Calculated properties

Compound & Space group & Case & Functional & Remark & Volume [Å³ per atom] & observed \\
\hline
SnSi5C4Ge2 & Cm, monoclinic & +0.75% (010) biaxial strain & DFT (PBEsol) & - & 14.4 & - \\
costibite CoSbS & Pmn21, orthorhombic & -3% (100) biaxial strain & r2SCAN meta-GGA & - & 16.3 & unstrained CoSbS (Pmn21): volume 17.15 Å³/atom (diffraction) \\
C15 ScAl2 & Fd-3m, cubic & +1.5% axial strain in the [111] direction & DFT (PBEsol) & - & 17.9 & - \\
GeSiAs2O & Cc & -3.6% biaxial strain in the (100) plane & DFT (PBEsol) & - & 19.1 & - \\
ZnIn2Te4 & I-4, tetragonal & P = 3 GPa & DFT (PBEsol) & - & 30.2 & - \\
Hf2SnGeO8 & P2/m & - & DFT (PBEsol) & - & 11.6 & - \\
Ti5TaAl2C4 & P3m1, trigonal & +1.2% (0001) biaxial strain & r2SCAN meta-GGA & - & 13.0 & - \\
SnGe2Te3 & P3m1 & - & DFT (PBE) & - & 29.7 & - \\
TlGaTe2 & I4/mcm, tetragonal & -4.5% axial strain in the [001] direction & r2SCAN meta-GGA & - & 30.9 & unstrained TlGaTe2 (I4/mcm): volume 30.48 Å³/atom (diffraction) \\
cubic Laves phase ScCo2 & - & - & DFT (PBE) & - & 13.6 & volume 13.63 Å³/atom (diffraction) \\
CsMgBr3 & P63/mmc, hexagonal & - & DFT (PBE) & - & 35.0 & - \\
YNbO4 & P21/c, monoclinic & +2.4% (001) biaxial strain & MACE-MPA-0 (machine-learned potential) & - & 14.0 & unstrained YNbO4 (C2/c): volume 12.36 Å³/atom (diffraction) \\
SnGe & F-43m, cubic & - & DFT (PBE) & - & 29.9 & - \\
Hf3Zr2TiN6 & C2/m, monoclinic & +1.2% axial strain in the [001] direction & DFT (PBEsol) & - & 11.3 & - \\
PtS2 & P-3m1, trigonal & - & r2SCAN+rVV10 & doubtful: it relaxed to a cell whose proportions differ from the given one's by over 8% & 18.7 & volume 18.26 Å³/atom (diffraction) \\
Ag3VO4 & P-1, triclinic & - & r2SCAN meta-GGA & - & 14.5 & Ag3VO4 (C2/c): volume 14.55 Å³/atom (153 K, diffraction) \\
Rb7CrAs4 & Pmn21, orthorhombic & - & DFT (PBE) & - & 37.5 & - \\
GeSi3O8 & C2, monoclinic & -1.2% (001) biaxial strain & PET-OMAD-S (machine-learned potential) & - & 14.3 & - \\
VMoCo2Si2 & P-4m2, tetragonal & P = 6 GPa & SevenNet-l3i5 (machine-learned potential) & - & 13.4 & - \\
HfZrTaN3 & P3m1, trigonal & P = 10 GPa & PET-MAD-S 1.6 (machine-learned potential) & - & 11.1 & - \\
ZrOHCl & Pmm2, orthorhombic & - & DFT (PBE) & - & 14.3 & - \\
In4NPAs2 & Cm & - & r2SCAN meta-GGA & - & 24.1 & - \\
PbBi & P4/mmm, tetragonal & - & PW91 & - & 32.2 & - \\
LuScTa2O8 & P2, monoclinic & -1.6% (001) biaxial strain & MACE-MPA-0 (machine-learned potential) & - & 12.1 & - \\